Calculated properties

Experiment gives BaRuO3 (3C cubic perovskite, Pm-3m) a saturation moment per atom of 0.16 μB. GGA-PBE gives 9R-barium ruthenate a net magnetic moment μ of 0.00 μ_B/atom.
r²SCAN predicts that CeMn₂Ni₃ [Cmmm] has a net magnetic moment μ of 1.21 μ_B/atom.
r²SCAN predicts that KNaCd2Bi2 [Amm2] has a mean atomic volume of 33.6 Å³ per atom.
r2SCAN+rVV10 predicts that KSi₂N₃ [Cmc2₁] has a density ρ of 3.41 g/cm³, an energy relative to competing phases of 11 meV per atom and a cohesive energy Ec of 5.34 eV atom⁻¹.
GGA-PBE predicts that LiMg₄B₃N₆ [Im3̄m] has a density ρ of 2.46 g/cm³, an energy relative to competing phases of 212 meV per atom and a cohesive energy Ec of 4.88 eV atom⁻¹.
GGA-PBE gives Gd₃CSe₂F [P6₃/mmc] a mean atomic volume of 20.5 Å³ per atom.
r2SCAN+rVV10 predicts that MnFeO₃(OH) [Pc] has a formation energy of -1.73 eV atom⁻¹.
r²SCAN gives Fe3Ni [Fm-3m] a mean atomic volume of 11.6 Å³ per atom.